Crystal, Symmetry, System, Theory, Calculated electronic band gap [eV], observed
Mn3 Ni1, P-6m2, -, BEEF-vdW, 0.00, -
Al1 Cu2 Ga1 O4, P2/m, "SL with (m, n) = (1, 1)", PBEsol, 1.44, "CuAl0.5Ga0.5O2 (alloy, R-3m): band gap = 2.84 eV (optical absorption)"
S1 Te1 Ti6, C2/m, "SL with (m, n) = (2, 2)", LDA, 0.00, -
As2 Mo1 Ni1, P6₃/mmc, -, r²SCAN, 0.00, -
Ca2Ni3CuGe2, P3m1, -, v2-sregTM, 0.00, -
Ga1 Nb1 Ta1, I4mm, -, HSE06, 0.00, -
Pb2CdS3, Immm, -, LC-ωPBE+SOC, 4.68, -
BaAuGa, Pnma, -, HISS, 0.00, -